Computed values

DFT (LDA) run on Cs4ZnAs2 (R-3m) finished: bulk modulus = 17 GPa
hybrid DFT (HSE06) run on YNiGe (P63/mmc) finished: formation energy = -0.82 eV/atom
r2SCAN+D3(BJ) run on Cu2 Ge1 Si1 Sr1 (I4mm, tetragonal) finished: density of states within about 0.2 eV of the Fermi level = 0.306 states/eV per atom
hybrid DFT (HSE06) run on D022 VNi₃ (I4/mmm, tetragonal), +0.75% biaxial strain in the (001) plane finished: computed band gap = 0.00 eV
r2SCAN+D3(BJ)-ATM run on Mg1 Ru4 Zr1 (F4̄3m, cubic), +3% biaxial strain in the (001) plane, other dimensions held finished: computed band gap = 0.00 eV
DFT (r2SCAN) run on Al1 Ga1 Ge2 Pt2 (P4̄m2, tetragonal) finished: volume = 17.5 Å³/atom
r2SCAN+D3(BJ) run on phase III KNO₃, -0.5% biaxial strain in the (10-10) plane finished: volume = 14.3 Å³/atom [measured: unstrained KNO3 (R3m): volume = 15.04 Å³/atom (123 K, diffraction)]
HISS run on Ag1 Au1 N4 Te2 (P1̄, triclinic), +0.75% uniaxial strain along [010] finished: computed smallest direct gap = 1.238 eV